Q: What does GFN1-xTB (tight binding) give for ZrSi5C6 (P3m1)?
A: The elastic stiffness coefficient c44 is -58.75 GPa.

Q: What does MACE-MPA-0 (machine-learned potential) give for Ba2SnPbO6 (P4/mmm)?
A: The elastic stiffness coefficient c44 is 59.01 GPa, the Voigt-Reuss-Hill Poisson ratio ν_VRH is 0.258, the longitudinal sound speed in the polycrystalline material is 5.196 km/s, the polycrystalline transverse sound velocity is 2.966 km/s and the Θ_D (elastic) is 392.8 K.

Q: What does GFN1-xTB (tight binding) give for CGeSi4 (P3m1, trigonal)?
A: The elastic stiffness coefficient c44 is 34.71 GPa, the Voigt-Reuss-Hill Poisson ratio ν_VRH is 0.338, the empirical Vickers hardness estimate is 5.036 GPa, the longitudinal sound speed in the polycrystalline material is 6.830 km/s, the polycrystalline transverse sound velocity is 3.382 km/s and the Θ_D (elastic) is 425.8 K.

Task: estimate the MACE-MPA-0 (machine-learned potential) result for B2NP (P-4m2, tetragonal) (remark: doubtful: it relaxed to a cell whose proportions differ from the given one's by over 8%).
Answer: elastic stiffness coefficient c44 133.8 GPa, Voigt-Reuss-Hill Poisson ratio ν_VRH 0.272, empirical Vickers hardness estimate 13.50 GPa, longitudinal sound speed in the polycrystalline material 9.544 km/s, polycrystalline transverse sound velocity 5.339 km/s and Θ_D (elastic) 856.6 K

Task: estimate the PET-OMat-S (machine-learned potential) result for PbVCSn (P3m1, trigonal).
Answer: elastic stiffness coefficient c44 21.44 GPa, Voigt-Reuss-Hill Poisson ratio ν_VRH 0.306, longitudinal sound speed in the polycrystalline material 3.656 km/s, polycrystalline transverse sound velocity 1.933 km/s and Θ_D (elastic) 231.8 K

Q: What does GFN1-xTB (tight binding) give for WZ InP?
A: The elastic stiffness coefficient c44 is 20.18 GPa, the Voigt-Reuss-Hill Poisson ratio ν_VRH is 0.337, the empirical Vickers hardness estimate is 3.742 GPa, the longitudinal sound speed in the polycrystalline material is 4.715 km/s, the polycrystalline transverse sound velocity is 2.339 km/s and the Θ_D (elastic) is 261.4 K.
When InP (F-43m) is measured, the Poisson's ratio is 0.36, the nanoindentation hardness is 6.41 GPa, the longitudinal speed of sound is 5.13 km/s, the transverse speed of sound is 3.08 km/s and the Debye temperature is 321 K.

Task: estimate the SevenNet-l3i5 (machine-learned potential) result for MoAg (P-6m2, hexagonal).
Answer: elastic stiffness coefficient c44 32.98 GPa, Voigt-Reuss-Hill Poisson ratio ν_VRH 0.405, longitudinal sound speed in the polycrystalline material 4.652 km/s, polycrystalline transverse sound velocity 1.861 km/s and Θ_D (elastic) 245.9 K

Task: estimate the MACE-MPA-0 (machine-learned potential) result for Hf3NbO8 (P4/mmm, tetragonal).
Answer: elastic stiffness coefficient c44 51.63 GPa, Voigt-Reuss-Hill Poisson ratio ν_VRH 0.330, longitudinal sound speed in the polycrystalline material 6.438 km/s, polycrystalline transverse sound velocity 3.247 km/s and Θ_D (elastic) 490.0 K

Q: What does PET-OMAD-S (machine-learned potential) give for GaAlNP (P3m1, trigonal)?
A: The elastic stiffness coefficient c44 is 45.31 GPa, the Voigt-Reuss-Hill Poisson ratio ν_VRH is 0.307, the empirical Vickers hardness estimate is 7.341 GPa, the longitudinal sound speed in the polycrystalline material is 6.766 km/s, the polycrystalline transverse sound velocity is 3.572 km/s and the Θ_D (elastic) is 477.5 K.

Task: estimate the MACE-MPA-0 (machine-learned potential) result for Sc5FeSb3 (P63/mcm, hexagonal).
Answer: elastic stiffness coefficient c44 27.43 GPa, Voigt-Reuss-Hill Poisson ratio ν_VRH 0.278, longitudinal sound speed in the polycrystalline material 4.457 km/s, polycrystalline transverse sound velocity 2.473 km/s and Θ_D (elastic) 295.0 K

Q: What does MACE-MPA-0 (machine-learned potential) give for HgZn2Te3 (P63mc)?
A: The elastic stiffness coefficient c44 is 15.64 GPa, the Voigt-Reuss-Hill Poisson ratio ν_VRH is 0.315, the longitudinal sound speed in the polycrystalline material is 3.270 km/s, the polycrystalline transverse sound velocity is 1.701 km/s and the Θ_D (elastic) is 178.3 K.

Q: What does optB88-vdW give for zinc-blende TaC?
A: The elastic stiffness coefficient c44 is 93.91 GPa, the Voigt-Reuss-Hill Poisson ratio ν_VRH is 0.331, the longitudinal sound speed in the polycrystalline material is 5.466 km/s, the polycrystalline transverse sound velocity is 2.750 km/s and the Θ_D (elastic) is 380.9 K.
In the lab, TaC (Fm-3m) shows a Poisson's ratio of 0.24 (experiment of Brown et al. 1966) and a Debye temperature of 616 K (calorimetric, per gram-atom basis, average or preferred value, low-temperature heat capacity).

Task: estimate the PBEsol result for OsO3 (Pm-3m, cubic).
Answer: elastic stiffness coefficient c44 66.82 GPa, Voigt-Reuss-Hill Poisson ratio ν_VRH 0.288, longitudinal sound speed in the polycrystalline material 7.425 km/s, polycrystalline transverse sound velocity 4.052 km/s and Θ_D (elastic) 570.1 K

Task: estimate the PET-OMat-S (machine-learned potential) result for Mn2ZnCoGe2 (P-6m2).
Answer: elastic stiffness coefficient c44 24.73 GPa

Q: What does PBEsol give for Ga3AlN2As2 (P-4m2, tetragonal)?
A: The elastic stiffness coefficient c44 is 65.93 GPa.

Task: estimate the PET-OMat-S (machine-learned potential) result for SnSi5C6 (R3, rhombohedral).
Answer: elastic stiffness coefficient c44 134.2 GPa, Voigt-Reuss-Hill Poisson ratio ν_VRH 0.173, empirical Vickers hardness estimate 24.00 GPa, longitudinal sound speed in the polycrystalline material 9.982 km/s, polycrystalline transverse sound velocity 6.276 km/s and Θ_D (elastic) 915.1 K